DFT results

rutile-type zinc difluoride
functional: derived from HSE06, and from the study of self-trapping (r²SCAN, with the carrier's self-interaction removed), with any spin-orbit correction
calculated band gap, with any spin-orbit shift, less the depth of the self-trapped hole's level: 3.58 eV

NbRhPd2 in I4/mmm
functional: DFT-r2SCAN
bulk modulus: 232 GPa

WP2 in Cmc21
functional: r²SCANh
density: 9.28 g/cm³
energy above competing phases: -51 meV/atom
experimental value: density = 9.17 g/cm³ (MoP2 type)

Lu4Ta12O35S in P1
functional: r²SCANh
calculated band gap: 3.3 eV

Sr4Zr4O11 in Pm
functional: DFT-r2SCAN
bulk modulus: 139 GPa

hexagonal perovskite Ba$_{5}$Ta$_{4}$O$_{15}$
functional: DFT-r2SCAN
volume: 14 Å³ per atom
experimental value: volume = 14.23 Å³/atom (diffraction)

Zn$_{3}$AsTe$_{2}$ in P-3m1
functional: r²SCAN+rVV10
formation energy: -0.3 eV per atom

ZnCrO4 in I-4
functional: DFT-r2SCAN
shear modulus: 6 GPa
Young's modulus: 13 GPa

BeNiO$_{3}$ in R-3
functional: r²SCAN+rVV10
density: 4.77 g/cm³
energy above competing phases: 178 meV/atom
cohesive energy: 5.05 eV/atom

InSn$_{4}$Bi (10-1) in C2/m
functional: RPBE
remark: perhaps lowered by a distortion
surface energy: 0.1 J/m²

SrAg$_{2}$SiSe$_{4}$ in I222
functional: r²SCAN+rVV10
volume: 25 Å³ per atom

LiRe$_{2}$Al (331) in F-43m
functional: DFT-r2SCAN
surface energy: 2.4 J/m²

ZrSi2-type hafnium digermanide, H$_{\mathrm{i}}$ defect
functional: DFT-r2SCAN
change of the cell's net moment with one H atom added: 0.00 μB

Sc$_{6}$Hf$_{3}$C$_{8}$ in P-31m
functional: DFT-r2SCAN
calculated band gap: 0.0 eV

BP (boron monophosphide) in R3m
functional: DFT-HSE06
formation energy: -0.5 eV per atom
experimental value: BP (cubic, F-43m): formation enthalpy = -27.6 kcal/mol (298 K)

NiPt$_{2}$ in R-3m
functional: DFT-r2SCAN
formation energy: -0.1 eV per atom

TlRhO2(OH)2 in Pc
functional: DFT-HSE06
calculated band gap: 1.8 eV

Y$_{3}$IrTe$_{2}$ in C2/m
functional: RPBE
adsorption energy of N by RPBE: -1.02 eV

La2Ru2Al2B in I4/mmm
functional: DFT-PBEsol
density: 6.54 g/cm³
energy above competing phases: 30 meV/atom
states at Fermi level: 0.85 per eV per atom

AlIr$_{2}$O$_{6}$ in Pbcn
functional: DFT-r2SCAN
magnetic moment: 0.1 μB per atom

CuMgInTe$_{3}$ (201) in Cm
functional: r²SCAN+rVV10
remark: may be polar
surface energy: 0.5 J/m²

CsC$_{7}$Bi$_{3}$ in Pc
functional: r²SCAN+rVV10
density: 5.96 g/cm³
energy above competing phases: 44 meV/atom
cohesive energy: 5.73 eV/atom
states at Fermi level: 0.19 per eV per atom

RaGe$_{2}$O$_{5}$ (12-1) in P-1
functional: HSE06, as a correction to r²SCAN
remark: a learned potential puts a cut that couldn't be used 0.07 J/m² lower
ionisation energy by HSE06 at the most stable face: 6.95 eV
electron affinity by HSE06: 2.37 eV

Mg2SeS in R-3m
functional: r²SCAN+rVV10
density: 3.51 g/cm³
energy above competing phases: 13 meV/atom
cohesive energy: 3.93 eV/atom